Simulation summary

Within DFT (PBE), LaInGa (P-6m2) is found to have a density of states within about 0.2 eV of the Fermi energy of 0.555 states/eV per atom and an average vF of 4.937 10⁵ m/s.

Within DFT (PBEsol), CsLiTa2O6 (R3m, no. 160) is found to have an effective mass of electrons of 0.69 m0.

Within PW91, CdPb4Se5 (I-4m2, no. 119) (remark: doubtful: it includes the strain energy of another functional's geometry) is found to have an enthalpy of formation of -0.42 eV per atom.

Within DFT (PBE), CdSn3S4 (R-3m) (-1.5% uniaxial strain along [0001]) is found to have an average Poisson strain of 0.492 %.

Within DFT-LDA, tetrataenite (NiFe) (+5.4% shear strain between [110] and [001]) is found to have a density of states within about 0.2 eV of the Fermi energy of 0.610 states/eV per atom, an average vF of 4.777 10⁵ m/s, a spin polarisation in the vicinity of the Fermi level of -38.48 %, a highest spin magnetic moment among all atomic sites of 2.638 Bohr magnetons, an E(ε) − E(0) of 14.79 meV per atom and a τ_shear of 8.230 GPa. As measured, unstrained NiFe (alloy, Fm-3m) has an ordered moment of 2.6 μB (for Fe, neutron diffuse scattering).

ordered MgS0.75Te0.25 (Cm, no. 8) was studied in revPBE, where its enthalpy of formation equals -1.21 eV per atom.

Li2Mn6HgO12 (P-3) was studied in r2SCAN meta-GGA, where its highest spin magnetic moment among all atomic sites equals 3.490 Bohr magnetons.

A 2D slab of Fe2AsCl (+1.6% uniaxial strain along a shortest lattice vector, other dimensions held) was studied in DFT (PBE), where its density of states within about 0.2 eV of the Fermi energy equals 0.476 states/eV per atom, its spin polarisation in the vicinity of the Fermi level equals 34.07 % and its highest spin magnetic moment among all atomic sites equals 2.318 Bohr magnetons.

Within r2SCAN+rVV10, ordered GaSe0.5S0.5 (P3m1, no. 156) is found to have a harmonic mean of the directional hole effective masses of 0.342 m0.

Within r2SCAN meta-GGA, zeta′-Au5Sn (-0.75% biaxial strain in the (0001) plane) is found to have a density of states within about 0.2 eV of the Fermi energy of 0.244 states/eV per atom.

Within PBE+D3(BJ), ordered InSe0.5S0.5 (P-3m1, no. 164) (-4.5% biaxial strain in the (0001) plane) (remark: without LO-TO splitting) is found to have a maximum zone-center phonon frequency (no LO-TO splitting) of 302 1/cm.

PbZnS2 (R-3m, no. 166) was studied in PBE+SOC, where its volume per atom equals 21.7 Å³ per atom.